DFT results

Crystal; Space group; Case; Functional; Remark; Result; lab value
YMnB₄; Pbam, No. 55; -; GGA-PBE; -; largest single-site spin moment (m_max) 0.980 μ_B; -
SrPr₂Sc₂O₇; I4/mmm, No. 139; -; r2SCAN meta-GGA; -; largest single-site spin moment (m_max) 1.820 μ_B; -
In₂Ga₂ZnCuO₈; Pm, No. 6; -; MS0; -; largest single-site spin moment (m_max) 0.728 μ_B; -
MgCoC₄N₄Se₄; I4̄, No. 82; -; GGA-PBEsol; -; largest single-site spin moment (m_max) 2.261 μ_B; -
CsOsF6; R-3m; -0.5% uniaxial strain along [1-100]; HSE06 hybrid DFT; -; "largest single-site spin moment (m_max) 2.353 μ_B; energy difference ΔE with respect to the unstrained lattice 0.076 meV/atom; σ (uniaxial, tension positive) -0.100 GPa"; -
1T-Li₂NiO₂; -; parallel spin configuration; r2SCAN meta-GGA; -; largest single-site spin moment (m_max) 1.606 μ_B; -
Ba₂Ni₃Sb₂O₂; I4/mmm, No. 139; -; rMS-RPBEl; doubtful; largest single-site spin moment (m_max) 0.855 μ_B; -
MnBeSe2; I-42d; on the lattice of MgBeSe2; BEEF-vdW; -; largest single-site spin moment (m_max) 4.352 μ_B; -
BaNiTe2O8; R-3; -; r2SCAN meta-GGA; -; "largest single-site spin moment (m_max) 1.665 μ_B; median ħω of optical transitions 7.868 eV"; -
tetragonal strontium nickel tungstate; -; -; HSEsol; -; largest single-site spin moment (m_max) 1.726 μ_B; ordered moment 1.9 μB (tetragonal B-site ordered double perovskite, for Ni, 1.5 K, neutron powder diffraction)
triuranium octoxide; P3̄1m, No. 162; shear strain of +5.4% between the [11̄00] and [112̄0] directions; r2SCAN meta-GGA; -; "largest single-site spin moment (m_max) 0.898 μ_B; energy difference ΔE with respect to the unstrained lattice -6.498 meV/atom; τ 2.888 GPa"; -
Cu₂Nb₂O₇; C2/m, No. 12; -; HSE06 hybrid DFT; -; largest single-site spin moment (m_max) 0.770 μ_B; -
MgCrSi₄O₁₀; P4/ncc, No. 130; -; vdW-DF-cx; -; largest single-site spin moment (m_max) 3.663 μ_B; -
γ-manganese sulfide; -; at 6 gigapascals; HSE12s; not the ground state; largest single-site spin moment (m_max) 3.295 μ_B; MnS (wurtzite, P63mc) at ambient pressure: ordered moment 5 μB (for Mn)
NaTbO2; R-3m; -; r2SCAN meta-GGA; -; largest single-site spin moment (m_max) 5.810 μ_B; -
FeGe₂F₆; P1̄, No. 2; -1% biaxial strain parallel to (001); optPBE-vdW; -; largest single-site spin moment (m_max) 3.647 μ_B; -
CuS₂C₂O₆H₆; P1̄, No. 2; -; mBEEF; -; largest single-site spin moment (m_max) 0.759 μ_B; -
LiOsF₆; R3̄, No. 148; -; HSE06 hybrid DFT; -; largest single-site spin moment (m_max) 2.351 μ_B; -
K₂CoTe₂; Ibam, No. 72; magnetic ordering: ferromagnetic; r2SCAN meta-GGA; -; largest single-site spin moment (m_max) 2.310 μ_B; -
Ta₂MnS₂Se₄; P3m1, No. 156; magnetic ordering: ferromagnetic; HSE06 hybrid DFT; -; largest single-site spin moment (m_max) 3.776 μ_B; -
MnBiO₄; I4₁/amd, No. 141; magnetic ordering: 90° spiral; LDA+U; -; "largest single-site spin moment (m_max) 1.631 μ_B; energy difference ΔE with respect to the FM-initialised solution 20.96 meV per Mn atom"; -
C8H24Cl2CuN4O8; P-1; -; HSE06+D3(BJ); -; largest single-site spin moment (m_max) 0.672 μ_B; -
CdMnTe₂; Cm, No. 8; +2% biaxial strain parallel to (001); DFT-LDA; -; largest single-site spin moment (m_max) 4.666 μ_B; -
neptunium triiodide; P6₃/m, No. 176; -; r2SCAN meta-GGA; -; largest single-site spin moment (m_max) 3.915 μ_B; -
VBr3; -; sheet, on the lattice of VCl3; HSE06 hybrid DFT; doubtful: the cells may be in different spin or electronic states, so their differences needn't come from the stated change; largest single-site spin moment (m_max) 1.903 μ_B; -
CmCl₃; P6₃/m, No. 176; -; LDA+U+SOC; -; "largest single-site spin moment (m_max) 6.421 μ_B; magnitude of the largest atomic orbital magnetic moment 0.110 μ_B"; -
Mg₂ScMoO₆; C2/m, No. 12; -; HSE06 hybrid DFT; doubtful; largest single-site spin moment (m_max) 0.846 μ_B; -
ScInGaCrO₆; R3, No. 146; -; r2SCAN meta-GGA; -; largest single-site spin moment (m_max) 2.569 μ_B; -
BaCrF₆; R3̄m, No. 166; magnetic ordering: ferromagnetic; HSE06 hybrid DFT; -; largest single-site spin moment (m_max) 2.015 μ_B; -
La₂FeAlO₆; C2/m, No. 12; +2% biaxial strain parallel to (001); optB88-vdW; -; largest single-site spin moment (m_max) 3.920 μ_B; -
LaNd₂SnO; P4/mmm, No. 123; +2% biaxial strain in (001), no Poisson relaxation; HISS; doubtful: the cells may be in different spin or electronic states, so their differences needn't come from the stated change; largest single-site spin moment (m_max) 3.094 μ_B; -
Ba₂MnP₂O₈; C2/m, No. 12; -0.8% biaxial strain parallel to (001); GGA-PBEsol; -; "largest single-site spin moment (m_max) 4.167 μ_B; energy difference ΔE with respect to the unstrained lattice 0.970 meV/atom; mean biaxial stress (tension positive) -1.218 GPa"; -